DFT results

With a learned potential, on a structure that the potential relaxed and DFT didn't, we obtain for TiW2Re (F-43m) a volume by a learned potential, on a structure that it relaxed and DFT didn't of 15.36 Å³ per atom, a formation energy by a learned potential, on a structure that it relaxed and DFT didn't of -0.193 eV per atom and an energy above rivals by a learned potential, on a structure that it relaxed and DFT didn't of 35 meV per atom.
In the lab, Tl2S (R3) shows a volume of 28.71 Å³/atom (diffraction). In the lab, Tl2S (anti-CdI2 type) shows a formation enthalpy of -97 kJ/mol. With a learned potential, on a structure that the potential relaxed and DFT didn't, we obtain for thallium(I) sulfide (P6_3/mmc) a volume by a learned potential, on a structure that it relaxed and DFT didn't of 28.86 Å³ per atom, a formation energy by a learned potential, on a structure that it relaxed and DFT didn't of -0.300 eV per atom and an energy above rivals by a learned potential, on a structure that it relaxed and DFT didn't of 19 meV per atom.
Measurements on MnCoGa2 (Fm-3m) find a volume of 12.47 Å³/atom (diffraction). With a learned potential, on a structure that the potential relaxed and DFT didn't, we obtain for MnCoGa2 (Pnma) a volume by a learned potential, on a structure that it relaxed and DFT didn't of 14.60 Å³ per atom, a formation energy by a learned potential, on a structure that it relaxed and DFT didn't of -0.185 eV per atom and an energy above rivals by a learned potential, on a structure that it relaxed and DFT didn't of 84 meV per atom.
Calculations on Sc12N5S6 (P-31m) with a learned potential, on a structure that the potential relaxed and DFT didn't yield a volume by a learned potential, on a structure that it relaxed and DFT didn't of 14.88 Å³ per atom, a formation energy by a learned potential, on a structure that it relaxed and DFT didn't of -1.970 eV per atom and an energy above rivals by a learned potential, on a structure that it relaxed and DFT didn't of 48 meV per atom.
Calculations on Y2NbMoC3 (R3m) with a learned potential, on a structure that the potential relaxed and DFT didn't yield a volume by a learned potential, on a structure that it relaxed and DFT didn't of 14.64 Å³ per atom, a formation energy by a learned potential, on a structure that it relaxed and DFT didn't of -0.330 eV per atom and an energy above rivals by a learned potential, on a structure that it relaxed and DFT didn't of 186 meV per atom.
With a learned potential, on a structure that the potential relaxed and DFT didn't, we obtain for BaCuSbTe (Pnma) a volume by a learned potential, on a structure that it relaxed and DFT didn't of 28.41 Å³ per atom, a formation energy by a learned potential, on a structure that it relaxed and DFT didn't of -0.914 eV per atom and an energy above rivals by a learned potential, on a structure that it relaxed and DFT didn't of 152 meV per atom.
Calculations on ZnRh2Se4 (Fd-3m) with a learned potential, on a structure that the potential relaxed and DFT didn't yield a volume by a learned potential, on a structure that it relaxed and DFT didn't of 19.93 Å³ per atom, a formation energy by a learned potential, on a structure that it relaxed and DFT didn't of -0.611 eV per atom and an energy above rivals by a learned potential, on a structure that it relaxed and DFT didn't of 23 meV per atom.
Calculations on HfW8Bi (P4/nmm) with a learned potential, on a structure that the potential relaxed and DFT didn't yield a volume by a learned potential, on a structure that it relaxed and DFT didn't of 17.90 Å³ per atom, a formation energy by a learned potential, on a structure that it relaxed and DFT didn't of -0.012 eV per atom and an energy above rivals by a learned potential, on a structure that it relaxed and DFT didn't of 52 meV per atom.